DFT results

formula, space group, system, measured, method, calculated widest gap in the density of states around E_F [eV], calculated gap between the highest occupied and lowest unoccupied levels [eV]
Na3POS3 (sodium trithiophosphate), "Cmc21, orthorhombic", "Se_O, 1 in 4", -, sX-LDA, 2.705, 2.705
hexagonal InGaO3, -, -, "InGaO3 (β-Ga2O3 type, C2/m): band gap 3.3 eV (approximate)", DD-RSH-CAM, 4.401, 4.401
As1 Na1 Sr1, "F-43m, cubic", "V_Na×, 24-atom cell", -, DFT (PBEsol), 1.192, 0.000
Sn3O4 (tritin tetroxide), "P21/c, monoclinic", "Pd_Sn (6-fold site), 1 in 12", "Sn3O4 (P21/c): band gap 2.61 eV (nanostructure, diffuse reflectance)", HSE12s, 1.475, 1.475